DFT results

* cuprite (Cu₂O): PBE+D3(BJ) Poisson's ratio νH in the Hill approximation 0.479, vL (polycrystal) 4.503 km/s, speed of sound (shear waves, polycrystal) 0.900 km/s, ΘD (elastic) 129.9 K; vs experiment: Poisson's ratio 0.454 (single crystal, ultrasonic), longitudinal speed of sound 4.5 km/s (single crystal), Debye temperature 188 K (cuprite, 298 K)
* ScCu2InO4 (C2/m), -4.5% biaxial strain in the (010) plane, other dimensions held: PBEsol mean NN distance 1.844 Å, shortest In nearest-neighbour distance 2.103 Å, distance from In to its farthest first-shell neighbor 2.106 Å
* Hf2 Mg1 O6 Zn1 (R3, rhombohedral): HSE06@PBE theoretical electronic band gap 6.08 eV
* Cu1 Li2 O2 (Immm, orthorhombic): PBEsol electronic DOS in a window of about ±0.2 eV centered on the Fermi energy 0.092 states/eV per atom, spin polarization P close to the Fermi level -3.63 %, largest local magnetic moment (spin contribution) 0.558 Bohr magnetons; vs experiment: ordered moment 0.96 μB (orthorhombic Immm, for Cu, powder neutron diffraction)
* Hg1 S1 Te1 Zn1 (Pmm2, orthorhombic): PET-OMat-S+D3(BJ) (machine-learned potential) volume per atom 26.8 Å³ per atom
* Cl2 Co1, 2D form, uniaxial Δa/a0 = -1.5%, with a the shortest lattice vector: PBE theoretical electronic band gap 0.24 eV
* Co1 Ti1 (P3̄m1, trigonal): EAM (force field) volume per atom 14.5 Å³ per atom
* Al1 Cd2 In3 O8 (R3̄m, rhombohedral), +3.6% biaxial strain parallel to (0001), zero out-of-plane strain: PBE (remark: doubtful) reciprocal of the direction-averaged inverse hole effective mass 1.815 m_0, total energy per atom referenced to zero strain 31.10 meV per atom
* B2 TiRu (Pm3̄m, cubic), under uniaxial strain of +1% in the [001] direction: SevenNet-l3i5 (machine-learned potential) (remark: without LO-TO splitting) maximum zone-center phonon frequency (no LO-TO splitting) 151 cm-1
* Pt10AuAlP2 (Pmmm), +0.75% biaxial strain in the (001) plane: PBE (remark: doubtful) electronic DOS in a window of about ±0.4 eV centered on the Fermi energy 0.457 states/eV per atom
* Mo1 S4 W1, 2D form: SCAN conduction band minimum below the vacuum level 4.26 eV
* Mn2CoNi (Pmmm): PBEsol (remark: not the ground state) electronic DOS in a window of about ±0.2 eV centered on the Fermi energy 1.367 states/eV per atom, spin polarization P close to the Fermi level 38.49 %, largest local magnetic moment (spin contribution) 1.064 Bohr magnetons
* Al2 Cd2 Ga1 In1 O8 (Pm, monoclinic): MACE-MPA-0 (machine-learned potential) enthalpy of formation -2.05 eV/atom
* CuGaSeTe (I212121): LDA (remark: doubtful: the gap is so narrow that the bands may be crossed or inverted) theoretical electronic band gap 0.13 eV; vs experiment: CuGaSeTe (I-42d): band gap 1.5 eV (film, optical transmittance and reflectance)
* In3 S2 Sb1 Se4 (Cm, monoclinic): PBE+D3(BJ) theoretical electronic band gap 0.44 eV
* C4 Co1 Sc3 (Immm, orthorhombic), (001) biaxial strain, ε = +3%: PET-MAD-S 1.6 (machine-learned potential) volume per atom 11.5 Å³ per atom; vs experiment: unstrained C4 Co1 Sc3 (Immm): volume 11.11 Å³/atom (293 K, diffraction)